Simulation summary

crystal & symmetry & system & theory & remark & result & experiment \\
\hline
Na4LiF5 & I4/mmm, tetragonal & - & r2SCAN & - & volume 11.4 Å³/atom & - \\
Ga2TeSe & - & freestanding sheet, -1% uniaxial strain in its plane, at right angles to a shortest lattice vector & HSE06@PBE & doubtful & ionization energy 5.76 eV & - \\
Ti2TaRu3 & P4/mmm, tetragonal & - & PET-OMAD-S (machine-learned potential) & - & volume 14.6 Å³/atom & - \\
Sc3Y2AlN6 & C2/m & - & PBEsol & - & energy of formation -1.78 eV/atom & - \\
Fe2RhCo & P4/mmm & - & PW91 & - & net moment 2.11 μB/atom & - \\
monoclinic indium(II) selenide & - & - & PBE+D3(BJ) & - & lattice constant a 11.85 Å; lattice constant b 4.128 Å; lattice constant c 4.503 Å; density 6.253 g/cm³; mean distance to the nearest neighbour 2.683 Å; β of the conventional cell 110.8 ° & InSe (phase not stated): density 5.55 g/cm³ \\
CoNiAl2 & P4/mmm & +1.2% biaxial strain in the (100) plane & PBEsol & - & density of states within about 0.2 eV of the Fermi level 0.548 states/eV per atom; mean Fermi velocity 3.945 10⁵ m/s; energy relative to the unstrained cell 2.160 meV/atom; mean in-plane stress, positive in tension 2.694 GPa & - \\
GeSi4 & C2/m, monoclinic & +3% uniaxial strain along [010] & LDA & - & hole mass (harmonic mean over directions) 0.189 m_e & - \\
RuCoAl2 & P4/mmm, tetragonal & - & revPBE & - & energy of formation -0.60 eV/atom & - \\
tantalum monophosphide & P-6m2, hexagonal & - & PBE+SOC & - & density of states within about 0.2 eV of the Fermi level 0.139 states/eV per atom & - \\
PbSi2C2Sn & P3m1 & +1.5% biaxial strain in the (0001) plane & rev-vdW-DF2 & - & lattice constant a 3.202 Å; lattice constant c 11.70 Å; density 6.489 g/cm³; mean distance to the nearest neighbour 2.134 Å; shortest distance from Pb to its first shell of neighbours 2.810 Å; longest distance from Pb to its first shell of neighbours 3.202 Å & - \\
Ru2FePb & Fm-3m, cubic & - & SevenNet-l3i5 (machine-learned potential) & - & longitudinal speed of sound in a polycrystal 4.011 km/s; transverse speed of sound in a polycrystal 1.722 km/s; elastic Debye temperature 232.3 K & - \\
Li4Sr & P6_3/mmc, hexagonal & +2.4% uniaxial strain along [0001] & PBE & - & lattice constant a 10.48 Å; lattice constant c 8.716 Å; density 1.385 g/cm³; mean distance to the nearest neighbour 3.080 Å; shortest distance from Sr to its first shell of neighbours 3.657 Å; longest distance from Sr to its first shell of neighbours 4.482 Å & - \\
Ge5Si9 & C2 & -0.8% biaxial strain in the (001) plane & r2SCAN & - & volume 20.8 Å³/atom & - \\
rock-salt stannous selenide & - & - & LAK & - & volume 29.5 Å³/atom & volume 27.27 Å³/atom (diffraction) \\
boron antimonide & P-6m2, hexagonal & - & HSE06@PBE & doubtful: the step to a band edge, which was taken from another method's bands, may not hold here & theoretical smallest direct gap 0.462 eV & - \\